OFR2 run on LuRh2PtB [P4/mmm] finished: calculated band gap = 0.00 eV
HSE06+D3(BJ) run on BiSbOS2 [P4/nmm], (001) biaxial strain, ε_∥ = +3%, ε_⊥ = 0 finished: calculated band gap = 0.69 eV
r2SCAN run on InGaS2 [Pmn21], ε_[010] = -0.8%, uniaxial finished: volume = 23.0 Å³ per atom
SevenNet-0+D3(BJ) (machine-learned potential) run on ZnAlAsSe [R3m] finished: bulk modulus = 67 GPa
PBEsol run on RbKLi2S2 [P4mm] finished: formation energy = -1.25 eV per atom
r²SCAN+D3(BJ) run on GaCl2I [C2/m] finished: volume = 34.4 Å³ per atom
evGW0@PBEsol run on α-quartz silicon dioxide finished: calculated band gap = 9.19 eV; vs lab value: band gap = 8.9 eV (α-quartz)
PBEsol run on gadolinium pyrosilicate (Gd2Si2O7) [C2/m], (100) biaxial strain, ε_∥ = +1.5%, ε_⊥ = 0 (remark: without LO-TO splitting) finished: highest zone-center phonon = 1031 cm⁻¹
HSE12 run on cubic BZO finished: calculated band gap = 5.21 eV; vs lab value: band gap = 5.0 eV (perovskite, powder, optical spectroscopy)
AM05 run on InGaAl2P2Sb2 [Pm] finished: volume = 25.7 Å³ per atom
r2SCAN run on B19 MoRh [Pmma] finished: density of states within about 0.2 eV of the Fermi level = 0.770 states/eV per atom, mean Fermi velocity = 5.315 10⁵ m/s
MACE-MPA-0+D3(BJ) (machine-learned potential) run on CsRb3Au2Bi2 [Pm] finished: formation energy = -0.38 eV per atom